* As2Cd2O7 in P-1: DFT (PBEsol) average volume per atom 13.8 Å3/atom [experiment: As2Cd2O7 (C2/m): volume 13.55 Å³/atom (293 K, diffraction)]
* AlF5Nb in Immm: DFT (r2SCAN) (remark: doubtful: a missing or small moment may come from starting with too little spin, or none) average volume per atom 13.0 Å3/atom
* Ag2ScAlSTe3 in P1: hybrid DFT (HSE06) average volume per atom 29.7 Å3/atom
* Al6As5Sb in Pm: DFT-LDA average volume per atom 23.5 Å3/atom
* Ga2LaZn4 in Cmmm: DFT (r2SCAN) average volume per atom 18.0 Å3/atom
* BaPd4Y in F-43m: DFT (r2SCAN) average volume per atom 20.1 Å3/atom
* YBr3 in R-3: MACE-MPA-0+D3(BJ) (machine-learned potential) average volume per atom 34.5 Å3/atom
* Sc5SeP4 in R-3m: PET-MAD-S 1.6 (machine-learned potential) average volume per atom 19.2 Å3/atom